DFT results

* InAl2N3 (P3m1): PBE0 computed lowest direct bandgap 3.022 eV
* cooperite (platinous sulfide), -2.25% uniaxial strain parallel to [001]: DFT-HSE06 computed lowest direct bandgap 1.951 eV [observed: unstrained PtS (tetragonal, B17, P42/mmc): optical gap 0.8 eV (polycrystal)]
* B2AsBi (P-4m2): PBE+D3(BJ) computed lowest direct bandgap 0.751 eV
* rhombohedral germanium(II) telluride, at p = 1 GPa: DFT-PBE computed lowest direct bandgap 0.729 eV
* HfNiSi (F-43m): GW (G0W0@PBE) computed lowest direct bandgap 1.932 eV
* wurtzite ZnO (P63mc), at 7.5 GPa: GW (G0W0@PBE) computed lowest direct bandgap 1.925 eV [observed: ZnO (wurtzite, P63mc) at ambient pressure: band gap 3.37 eV (bulk)]
* wurtzite SiGe (P63mc), +1.2% biaxial strain parallel to (0001): DFT-r2SCAN computed lowest direct bandgap 0.561 eV
* antifluorite dilithium selenide (Fm-3m): DFT-PBE computed lowest direct bandgap 3.502 eV
* rhombohedral Al4C3 (R-3m): PBE+D3 computed lowest direct bandgap 2.023 eV
* CaAlSiH (P3m1), -3% biaxial strain parallel to (0001): DFT-PBEsol computed lowest direct bandgap 1.426 eV
* zinc-blende aluminum monophosphide, -2% uniaxial strain parallel to [001]: DFT-PBEsol computed lowest direct bandgap 3.117 eV [observed: unstrained AlP (F-43m): smallest direct gap 3.6 eV (298 K, at zone centre)]
* rock-salt CaO (Fm-3m), +1.2% biaxial strain in the (001) plane: DFT-HSE06 computed lowest direct bandgap 5.658 eV [observed: unstrained CaO (NaCl structure, Fm-3m): smallest direct gap 6.88 eV (2 K, at X)]
* K3AuO (Pm-3m): HSE06@PBE computed lowest direct bandgap 1.908 eV
* diamond (carbon), -0.8% biaxial strain parallel to (001): GLLB-SC computed lowest direct bandgap 6.943 eV [observed: unstrained C (diamond, Fd-3m): smallest direct gap 7.3 eV]
* GaAlSb2 (P-4m2): DFT-PBE computed lowest direct bandgap 0.452 eV
* rubidium hexachloroplumbate(IV) (Fm-3m): DFT-HSE06 computed lowest direct bandgap 2.401 eV
* ScAlN2 (R-3m), -0.8% biaxial strain parallel to (0001): LAK computed lowest direct bandgap 3.293 eV
* cubic cadmium difluoride, -3% uniaxial strain parallel to [001]: DFT-PBEsol computed lowest direct bandgap 3.349 eV [observed: unstrained CdF2 (Fm-3m): smallest direct gap 8.7 eV]
* wurtzite AlN (P63mc), at 1.5 GPa: GW (G0W0@PBE) computed lowest direct bandgap 5.723 eV [observed: AlN (P63mc) at ambient pressure: band gap 6.3 eV (direct)]
* B4 magnesium selenide, at p = 4.5 GPa: HSE06@PBE computed lowest direct bandgap 3.913 eV [observed: MgSe (zincblende, F-43m) at ambient pressure: band gap 4.0 eV]
* Ruddlesden-Popper Ba2SnO4 (I4/mmm), +0.8% uniaxial strain along [001]: GLLB-SC computed lowest direct bandgap 5.510 eV
* B2AlN3 (I-4m2): HSE06@PBE computed lowest direct bandgap 5.015 eV
* GaAl2BN4 (I-42m): revTPSS computed lowest direct bandgap 2.998 eV
* Al2BAs3 (I-4m2), -1.5% biaxial strain in the (110) plane: DFT-PBEsol computed lowest direct bandgap 0.712 eV